otavite (CdCO3) (R-3c) by PBEsol (remark: without LO-TO splitting) -> highest-frequency Γ mode without LO–TO splitting 1389 cm-1 [experiment: highest zone-centre phonon = 1393 cm⁻¹ (powder, Raman at ambient conditions)]
Ti-Nb-Ru compound TiNb2Ru3 (P4/mmm) by PBEsol -> average DOS within approximately ±0.2 eV of the Fermi level 0.947 states/eV per atom, G_VRH 76.99 GPa, modulus of elasticity (Hill average) 209.4 GPa, elastic stiffness constant C11 360.2 GPa, elastic stiffness constant C12 172.9 GPa, elastic stiffness constant C13 212.1 GPa
Pb2SnSTe2 (P-3m1) by PBEsol (remark: without LO-TO splitting) -> highest-frequency Γ mode without LO–TO splitting 179 cm-1
antifluorite lithium telluride by PBEsol -> hole effective mass (harmonic mean over directions) 0.453 mₑ
Mo-Rh-Al compound MoRhAl2 (P4/mmm) by PBE -> average DOS within approximately ±0.2 eV of the Fermi level 0.567 states/eV per atom, ⟨v_F⟩ 5.727 10⁵ m/s
rock-salt strontium selenide, under an applied pressure of 2 GPa by PBE -> calculated direct gap E_g,dir 2.764 eV [experiment: SrSe (NaCl structure, Fm-3m) at ambient pressure: smallest direct gap = 4.47 eV (2 K, at X)]
CdHgSe2 (R3m) by PET-OMAD-S (machine-learned potential) -> lowest optical phonon frequency at Γ (imaginary shown as negative) 25.18 cm-1
delafossite silver indium oxide (R-3m), (0001)-plane biaxial strain: +4.5% by PBEsol -> elastic stiffness constant C33 263.2 GPa, elastic stiffness constant C44 13.67 GPa, E_strained − E_unstrained 31.16 meV/atom, ⟨σ_∥⟩ (tension positive) 7.444 GPa, polycrystalline Poisson's ratio ν (Hill average) 0.363, polycrystalline P-wave velocity 4.499 km s⁻¹
titanium molybdenum boride (TiMo2B6) (R-3m) by PET-OMAD-S (machine-learned potential) -> G_VRH 175.5 GPa, modulus of elasticity (Hill average) 426.2 GPa, highest Γ-point phonon frequency of the simulation cell 874.5 cm-1, energy of mixing ΔE_mix (reference states: MoB2 and TiB2, both in space group P6/mmm) -23.69 meV/atom, polycrystalline Poisson's ratio ν (Hill average) 0.214, polycrystalline P-wave velocity 8.564 km s⁻¹
stishovite (silica) by PBEsol -> mean atomic volume 8 Å^3/atom [experiment: volume = 7.79 Å³/atom (diffraction)]
cuprite (cuprous oxide), under an applied pressure of 16 GPa by TPSS -> mean atomic volume 12 Å^3/atom [experiment: Cu2O (Pn-3m) at ambient pressure: volume = 12.96 Å³/atom (diffraction)]
rock-salt InSe (Fm-3m) by PBEsol -> average DOS within approximately ±0.2 eV of the Fermi level 0.480 states/eV per atom, ⟨v_F⟩ 8.798 10⁵ m/s, Drude plasma energy ħω_p averaged over directions 6.787 eV, ρ × λ (directional average) 10.52 10⁻¹⁶ Ω m²